- C18H24N2O4 (space group P-1): rVV10 directional harmonic mean hole mass ⟨1/m_h*⟩⁻¹ 1.480 m_0
- Mg3Co4Ga (space group P4/mmm), on the lattice of Mg3Rh4Ga: r²SCAN (remark: doubtful) elastic stiffness c11 -11.05 GPa, elastic stiffness c12 4.04 GPa, elastic stiffness c13 42.39 GPa, elastic stiffness c33 125.1 GPa, elastic stiffness c44 79.62 GPa
- HfTi2Se6 (space group P-31c): HSE06+D3(BJ) (remark: doubtful: it includes the strain energy of another functional's geometry) energy relative to the P-31m ordering with 67% unlike pairs -0.673 meV per atom
- BaAl2Sn2O8 (space group P-3): LAK mean atomic volume 17.5 A^3/atom
- V4WC4P (space group R-3m): HSE06 electronic density of states near the Fermi level (within about 0.2 eV) 0.527 states/eV per atom
- Ir3Ga (space group Fm-3m): LDA theoretical VBM–CBM gap 0.00 eV
- Ca5Bi2O2 (space group P4/mmm), +2.4% biaxial strain in the (001) plane: RS-DDH lowest photon energy hν with α ≥ 10 μm⁻¹ 2.011 eV, reflectance R at λ = 589 nm 29.60 %, index of refraction n for 589 nm light 3.284, 589 nm extinction coefficient 0.553, index of refraction n for 193 nm light 1.297, 193 nm extinction coefficient 1.670
- Ti2Co2In (space group P4/mbm): MACE-MPA-0 (machine-learned potential) mean atomic volume 14.7 A^3/atom
- Rb4NaAgLi2Te4 (space group I-42m): r²SCAN elastic stiffness c33 29.96 GPa, elastic stiffness c44 8.19 GPa, Poisson's ratio ν_H in the Hill approximation 0.282, polycrystalline longitudinal sound velocity 2.882 km s⁻¹, v_t (polycrystal) 1.589 km s⁻¹, Debye temperature from elastic wave velocities 162.6 K
- Sc2Bi2Sb2Se9 (space group Cm): r2SCAN+D3(BJ) mean atomic volume 27.0 A^3/atom
- V2Nb2CN (space group P3m1): r²SCAN theoretical VBM–CBM gap 0.00 eV
- TaGe (space group Fm-3m): HSE06 elastic stiffness c44 38.24 GPa, Poisson's ratio ν_H in the Hill approximation 0.306, polycrystalline longitudinal sound velocity 4.761 km s⁻¹, v_t (polycrystal) 2.518 km s⁻¹, Debye temperature from elastic wave velocities 321.3 K
- VMn2Ge (space group P4/mmm): SevenNet-0 (machine-learned potential) (remark: doubtful: it relaxed to a cell whose proportions differ from the given one's by over 8%) ΔE_f -0.22 eV per atom
- LuPd2Sb (space group Fm-3m): HSE06 electronic density of states near the Fermi level (within about 0.2 eV) 0.165 states/eV per atom, average v_F 6.520 10⁵ m/s
- LaTeO (space group Cmce), +1.5% biaxial strain in the (001) plane, other dimensions held: GGA-PBEsol electronic density of states near the Fermi level (within about 0.4 eV) 0.229 states/eV per atom, E(ε) − E(0) 5.195 meV per atom, half-trace of the in-plane stress tensor (compression negative) 2.463 GPa
- FePdAl2 (space group P4/mmm), on the lattice of FeNiAl2: HSE06 electronic density of states near the Fermi level (within about 0.2 eV) 0.156 states/eV per atom, average v_F 8.441 10⁵ m/s
- Ti2ZrSiGe5 (space group C2): optB88-vdW (remark: doubtful: it includes the strain energy of another functional's geometry) ΔE_f -0.39 eV per atom
- La3Te4 (space group I-43d): MACE-MPA-0 (machine-learned potential) mean atomic volume 32.6 A^3/atom [lab value: volume 31.88 Å³/atom (diffraction)]
- Pt4TiSSe9 (space group P3m1): rVV10 mean atomic volume 22.0 A^3/atom
- AgMnTiTe4 (space group Imma): r²SCAN mean atomic volume 28.3 A^3/atom
- ordered SnTe0.2Se0.8 (space group C2/m), at 3 GPa: SOGGA mean atomic volume 25.4 A^3/atom
- AgZn5 (space group Cmmm), -2.25% uniaxial strain along [010]: r²SCAN a-axis length 3.909 Å, length of lattice vector b 11.55 Å, lattice constant c 3.869 Å, theoretical density 8.262 g/cc, mean nearest-neighbour distance 2.694 Å, shortest bond length from Zn to its first coordination sphere 2.665 Å
- ordered Ba0.5Sr0.5GaF5 (space group Imm2): GGA-PBEsol mean atomic volume 15.7 A^3/atom
- Ta2TiSi2C5 (space group P3m1): SevenNet-0 (machine-learned potential) mean atomic volume 12.3 A^3/atom
- Pd3NiAu2 (space group P4/mmm), on the lattice of Pd3NiCu2: r²SCAN net magnetic moment μ 0.23 μB per atom
- Fe3Pt2PdNi6 (space group Pmm2): r²SCAN (remark: doubtful: it includes the strain energy of another functional's geometry) ΔE_f -0.18 eV per atom
- YbNiIn2 (space group Cmcm): r²SCAN mean atomic volume 20.7 A^3/atom [lab value: volume 21.08 Å³/atom (diffraction)]
- La4N2O3 (space group C2/m), +2.4% biaxial strain in the (001) plane, other dimensions held: SevenNet-l3i5 (machine-learned potential) E(ε) − E(0) 12.07 meV per atom, half-trace of the in-plane stress tensor (compression negative) 3.771 GPa
- AgCuIn2S4 (space group I-42m): HSE06 ΔE_f -0.58 eV per atom
- AlTe2 (space group P-1): rev-vdW-DF2 mean atomic volume 32.5 A^3/atom
- YNi3Si2 (space group P6/mmm), on the lattice of YRh3Si2: LDA net magnetic moment μ 0.00 μB per atom
- FeNi8Cu2 (space group C2/m): MACE-MPA-0 (machine-learned potential) arithmetic mean of the Voigt and Reuss shear moduli 81.61 GPa, Young's modulus (Voigt–Reuss–Hill average) 212.9 GPa, Poisson's ratio ν_H in the Hill approximation 0.304, polycrystalline longitudinal sound velocity 5.743 km s⁻¹, v_t (polycrystal) 3.046 km s⁻¹, Debye temperature from elastic wave velocities 453.0 K